{"formula": "MgZr2Rh", "sg": "P4mm", "case": "under an applied pressure of 6 GPa", "xc": "HISS", "remark": "without LO-TO splitting", "highest-frequency Γ mode without LO–TO splitting [1/cm]": 318}
{"formula": "AgBaOH", "sg": "P4/nmm", "xc": "SevenNet-l3i5 (machine-learned potential)", "remark": "doubtful: it relaxed to a cell whose proportions differ from the given one's by over 8%; without LO-TO splitting", "highest-frequency Γ mode without LO–TO splitting [1/cm]": 860}
{"formula": "Ag2SnGeBr6", "sg": "R3", "case": "-3% axial strain in the [0001] direction", "xc": "PET-MAD-S 1.6+D3(BJ) (machine-learned potential)", "remark": "without LO-TO splitting", "highest-frequency Γ mode without LO–TO splitting [1/cm]": 192}
{"formula": "TlCl2Br", "sg": "Cm", "case": "under an applied pressure of 3 GPa", "xc": "HSE06+D3", "remark": "without LO-TO splitting", "highest-frequency Γ mode without LO–TO splitting [1/cm]": 260}
{"formula": "CaMgTl2BrCl5", "sg": "P1", "xc": "r²SCAN", "remark": "doubtful; without LO-TO splitting", "highest-frequency Γ mode without LO–TO splitting [1/cm]": 281}
{"formula": "PbCdSn2Se4", "sg": "Pmmm", "case": "+3.38% [100]/[010] shear strain", "xc": "SevenNet-0 (machine-learned potential)", "remark": "without LO-TO splitting", "highest-frequency Γ mode without LO–TO splitting [1/cm]": 141}
{"formula": "ZrPtAg", "sg": "I4mm", "xc": "GGA-PBEsol", "remark": "without LO-TO splitting", "highest-frequency Γ mode without LO–TO splitting [1/cm]": 212}
{"formula": "CuAlTe2", "sg": "R3m", "case": "+4.5% axial strain in the [1-100] direction", "xc": "PET-OMAD-S (machine-learned potential)", "remark": "without LO-TO splitting", "highest-frequency Γ mode without LO–TO splitting [1/cm]": 359}
{"formula": "Ag2ZnSnS4", "sg": "I-42m", "case": "+1.5% biaxial strain in the (001) plane", "xc": "BEEF-vdW", "remark": "without LO-TO splitting", "highest-frequency Γ mode without LO–TO splitting [1/cm]": 306}
{"formula": "Cd4MgS4Te", "sg": "I-4m2", "xc": "r²SCAN", "remark": "without LO-TO splitting", "highest-frequency Γ mode without LO–TO splitting [1/cm]": 338}
{"formula": "FrTl2NbS4", "sg": "I-42m", "xc": "PET-MAD-S 1.6+D3(BJ) (machine-learned potential)", "remark": "without LO-TO splitting", "highest-frequency Γ mode without LO–TO splitting [1/cm]": 419}
{"formula": "BaPb2N2", "sg": "P-3m1", "case": "lattice parameters set to BaCd2N2 values", "xc": "BEEF-vdW", "remark": "without LO-TO splitting", "highest-frequency Γ mode without LO–TO splitting [1/cm]": 407}
{"formula": "SrC2", "sg": "P4_2/mnm", "xc": "optB88-vdW", "remark": "without LO-TO splitting", "highest-frequency Γ mode without LO–TO splitting [1/cm]": 1864, "lab value": "SrC2 (I4/mmm): highest zone-centre phonon 1847 cm⁻¹ (powder, Raman)"}
{"formula": "Ta2WMo", "sg": "F-43m", "xc": "PET-OMAD-S (machine-learned potential)", "remark": "without LO-TO splitting", "highest-frequency Γ mode without LO–TO splitting [1/cm]": 221}
{"formula": "PbSnO3", "sg": "Cmcm", "xc": "SevenNet-0 (machine-learned potential)", "remark": "without LO-TO splitting", "highest-frequency Γ mode without LO–TO splitting [1/cm]": 562}
{"formula": "Ba2IrZnN", "sg": "P4/mmm", "case": "+2% axial strain in the [110] direction", "xc": "N12", "remark": "without LO-TO splitting", "highest-frequency Γ mode without LO–TO splitting [1/cm]": 856}
{"formula": "In2AlP3", "sg": "Imm2", "xc": "r²SCAN", "remark": "without LO-TO splitting", "highest-frequency Γ mode without LO–TO splitting [1/cm]": 421}
{"formula": "LaCuBi2", "sg": "P4/nmm", "xc": "GGA-PBEsol", "remark": "without LO-TO splitting", "highest-frequency Γ mode without LO–TO splitting [1/cm]": 146}
{"formula": "CuAu-ordered CuAlSe2", "sg": "P-4m2", "xc": "r²SCAN", "remark": "without LO-TO splitting", "highest-frequency Γ mode without LO–TO splitting [1/cm]": 391}
{"formula": "ScVO4", "sg": "P2/c", "xc": "r²SCAN", "remark": "without LO-TO splitting", "highest-frequency Γ mode without LO–TO splitting [1/cm]": 864, "lab value": "ScVO4 (I41/a): highest zone-centre phonon 826.1 cm⁻¹ (powder, Raman)"}
{"formula": "ScTe", "sg": "P6_3/mmc", "case": "under an applied pressure of 4.5 GPa", "xc": "r²SCAN", "remark": "without LO-TO splitting", "highest-frequency Γ mode without LO–TO splitting [1/cm]": 245}
{"formula": "NbAl", "sg": "Cmmm", "xc": "PET-OMAD-S (machine-learned potential)", "remark": "without LO-TO splitting", "highest-frequency Γ mode without LO–TO splitting [1/cm]": 314}
{"formula": "Li2ZnSi", "sg": "F-43m", "xc": "GGA-PBEsol", "remark": "without LO-TO splitting", "highest-frequency Γ mode without LO–TO splitting [1/cm]": 405}
{"formula": "Th2NAsO", "sg": "P3m1", "xc": "GGA-PBEsol", "remark": "without LO-TO splitting", "highest-frequency Γ mode without LO–TO splitting [1/cm]": 485}
{"formula": "Ti2GeAsTe2", "sg": "P-4m2", "case": "lattice parameters set to Ti2SiAsTe2 values", "xc": "HSE06+D3(BJ)", "remark": "without LO-TO splitting", "highest-frequency Γ mode without LO–TO splitting [1/cm]": 333}
{"formula": "MgBeGe2P4", "sg": "I-4", "case": "+1% biaxial strain parallel to (110)", "xc": "GGA-PBEsol", "remark": "without LO-TO splitting", "highest-frequency Γ mode without LO–TO splitting [1/cm]": 523}
{"formula": "BeZnSe2", "sg": "Pna2_1", "xc": "r²SCAN", "remark": "without LO-TO splitting", "highest-frequency Γ mode without LO–TO splitting [1/cm]": 511}
{"formula": "D022 TaPt3", "sg": "I4/mmm", "xc": "GGA-PBEsol", "remark": "without LO-TO splitting", "highest-frequency Γ mode without LO–TO splitting [1/cm]": 171}
{"formula": "CuSn2", "sg": "Fm-3m", "xc": "HSE", "remark": "without LO-TO splitting", "highest-frequency Γ mode without LO–TO splitting [1/cm]": 126}
{"formula": "CaYC4", "sg": "Cmmm", "xc": "HSE", "remark": "without LO-TO splitting", "highest-frequency Γ mode without LO–TO splitting [1/cm]": 1863}
{"formula": "In3GaP3As", "sg": "Cm", "xc": "GGA-PBEsol", "remark": "without LO-TO splitting", "highest-frequency Γ mode without LO–TO splitting [1/cm]": 347}
{"formula": "Sr2PdAg", "sg": "P4/mmm", "xc": "HSE", "remark": "without LO-TO splitting", "highest-frequency Γ mode without LO–TO splitting [1/cm]": 137}